compound	space group	case	method	remark	result	experiment
sodium vanadium oxide Na3VO4	Pnma, #62	-	r²SCAN	-	shear modulus 22 GPa; Young's modulus 54 GPa	-
RbAgHfTe2S	P21/m, #11	-	r²SCAN+rVV10	-	density 6.38 g/cm³; energy above competing phases -17 meV/atom; cohesive energy 4.24 eV/atom	-
W-Ni-Rh-Ir compound W4Ni2Rh3Ir7	Pm, #6	-	r²SCAN	-	volume 14.0 Å³/atom	-
layered perovskite Sr2Nb2O7	Cmc21, #36	-	r²SCAN, for its lowest face	-	surface energy 0.46 J/m²; ionisation energy of the face 6.85 eV	-
InSb-IV	Cmcm, #63	(010) surface plane	RPBE	-	work function 4.15 eV	InSb (F-43m): work function 4.77 eV (300 K, photoelectric emission)
PbHf2SnSe2S4	P21/c, #14	-	r²SCAN+rVV10	-	formation energy -1.29 eV/atom	-
Ba3In8Al6Si6O35F2	C2, #5	-	HSE	-	calculated band gap 3.60 eV	-
UO2(SeO3)	P21/m, #11	(101) surface plane	r²SCAN+rVV10	perhaps lowered by a distortion	surface energy 0.71 J/m2	-
RhGeF6	P-1, #2	-	HSE	-	volume 13.1 Å³/atom	-
Cs2BeAlTiO4(AsO4)	Pc, #7	-	HSE	-	calculated least direct gap 5.15 eV; density 3.83 g/cm³	-
Lu2CoMnO6	P21/c	-	HSE	-	net magnetic moment 0.60 μB/atom	saturation moment per atom 0.6 μB (monoclinic double perovskite, ceramic, in a saturating field, 0.5 K, pulsed-field extraction magnetometry)
magnesium zinc oxide Mg5Zn2O7	C2/m, #12	-	HSE	-	calculated band gap 5.08 eV	-
lithium scandium ruthenium telluride LiScRuTe	F-43m, #216	(331) surface plane	r²SCAN	may be polar	surface energy 1.02 J/m2	-
MgZnSbN3	Cmc21, #36	-	r²SCAN+rVV10	-	shear modulus 66 GPa; Young's modulus 172 GPa	-
silver copper zinc oxide AgCu4ZnO8	I-4m2, #119	(001) surface plane	r²SCAN	-	adsorption energy of F by r2SCAN 0.32 eV	-
indium β-alumina (InAl11O17)	-	-	r²SCAN	-	bulk modulus 170 GPa	-
elpasolite Cs2KCrF6	-	-	r²SCAN+U	-	volume 18.2 Å³/atom	volume 18.25 Å³/atom (diffraction)
Ti8VB18	R-3m	-	r²SCAN	-	formation energy -1.07 eV/atom	-
bismuth iridium selenide BiIrSe	Pbca, #61	-	r²SCAN+rVV10	-	density 12.37 g/cm³; energy above competing phases 15 meV/atom; cohesive energy 4.60 eV/atom	BiIrSe (pyrite type, P213): density 12.82 g/cm³ (298 K, ordered, X-ray density)
Cu2NiMn3O8	P4332	-	r²SCAN+U	-	largest atomic moment 2.95 μB; magnetisation 0.57 T; lead of parallel spins over the best other order -19 meV per magnetic atom	CuNi0.5Mn1.5O4 (alloy, spinel): saturation moment per atom 0.45 μB (4.2 K)
tantalum tungsten silicide Ta3WSi2	Fmm2, #42	(001) surface plane	r²SCAN	-	surface energy 2.79 J/m2	-
magnesium nickel germanide MgNi2Ge	Pnma, #62	(101) surface plane, treated as non-magnetic	r²SCAN	-	surface energy 1.26 J/m2	-
potassium copper phosphide K3Cu3P2	R-3m, #166	-	HSE	-	calculated least direct gap 2.08 eV	-
Ni-Ga-Bi compound Ni3Ga3Bi	P-3m1, #164	-	r²SCAN	-	shear modulus 29 GPa; Young's modulus 77 GPa	-